LuCoGe2O7 (Cmme)
functional: DFT-r2SCAN
computed gap between filled and empty bands at the mesh's k-points, which can be wider than the band gap (0 if under 0.1 eV): 0.74 eV

CdMgSSe (P3m1, trigonal), +1.2% uniaxial strain along [11-20]
functional: PBEsol+D3(BJ)
mean electron mass: 0.16 m_e

SnZr$_2$Pb$_3$O$_9$ (Amm2, orthorhombic)
functional: SevenNet-l3i5 (machine-learned potential)
energy of formation: -2.08 eV/atom

marcasite-type RuSb2 (Pnnm), +2% biaxial strain in the (001) plane
functional: DFT-r2SCAN
lattice constant a: 6.097 Å
lattice constant b: 6.847 Å
lattice constant c: 3.183 Å
density: 8.614 g/cm³
mean distance to the nearest neighbour: 2.686 Å
shortest distance from Ru to its first shell of neighbours: 2.686 Å
experiment: RuSb2 (Pnnm): a = 5.951, b = 6.674, c = 3.179 Å (X-ray diffraction, on the paper's own axes); unstrained RuSb2 (loellingite, Pnnm): density 9.18 g/cm³ (298 K)